First-principles data

Within PBE, Ti2NbVO8 (titanium niobium vanadium oxide) in Pmmm (-1.5% biaxial strain in the (001) plane) is found to have a mean density of states in a window of roughly ±0.4 eV centred on EF of 0.409 states/eV per atom, a DOS spin polarization near EF of 57.54 %, a largest single-site spin moment (m_max) of 1.036 Bohr magnetons, a strain energy Es of 8.835 meV/atom and a half-trace of the in-plane stress tensor (compression negative) of -8.709 GPa. Within PBEsol, Al6N5As in Cm is found to have a mean density of states in a window of roughly ±0.4 eV centred on EF of 0.024 states/eV per atom. Within PBE, the Fe-Co-Pt-Ni compound Fe2Co2PtNi in Amm2 (+1% biaxial strain in the (001) plane) is found to have a mean density of states in a window of roughly ±0.4 eV centred on EF of 0.955 states/eV per atom, a DOS spin polarization near EF of -59.76 %, a largest single-site spin moment (m_max) of 2.794 Bohr magnetons, a strain energy Es of 0.936 meV/atom and a half-trace of the in-plane stress tensor (compression negative) of 1.332 GPa. Within PBE, Hf5Si3 (hafnium silicide) in P63/mcm (on the lattice of Nb5Si3) is found to have a mean density of states in a window of roughly ±0.4 eV centred on EF of 0.433 states/eV per atom. TaWSSe3 in Pm (+3% uniaxial strain along [100], other dimensions held) was studied in PBE, where its mean density of states in a window of roughly ±0.4 eV centred on EF equals 0.321 states/eV per atom. Within PBE+rVV10L, W12TaMo in P-1 is found to have a mean density of states in a window of roughly ±0.4 eV centred on EF of 0.434 states/eV per atom. Within vdW-DF-C09, GeSiCSn in P3m1 is found to have a mean density of states in a window of roughly ±0.4 eV centred on EF of 0.294 states/eV per atom. Nb3NiSe6 (niobium nickel selenide) in P6322 was studied in PBE (remark: not the ground state), where its mean density of states in a window of roughly ±0.4 eV centred on EF equals 0.569 states/eV per atom, its DOS spin polarization near EF equals -0.81 % and its largest single-site spin moment (m_max) equals 0.720 Bohr magnetons. Within r²SCAN, Zr3Co2Ni2Si5 in Pmm2 is found to have a mean density of states in a window of roughly ±0.4 eV centred on EF of 0.353 states/eV per atom. Sc3Co2Si3 in Cmcm was studied in PBEsol, where its mean density of states in a window of roughly ±0.4 eV centred on EF equals 0.678 states/eV per atom. Within AM05, GeSi9C4 in Cm (+1.5% biaxial strain in the (100) plane) is found to have a mean density of states in a window of roughly ±0.4 eV centred on EF of 0.098 states/eV per atom. When MnPd2Sb (Fm-3m) is measured, the ordered moment is 4.4 μB (for Mn, magnetic and neutron diffraction study). Within PBEsol, MnPd2Sb in Pm-3m is found to have a mean density of states in a window of roughly ±0.4 eV centred on EF of 0.420 states/eV per atom, a DOS spin polarization near EF of -9.08 % and a largest single-site spin moment (m_max) of 3.946 Bohr magnetons.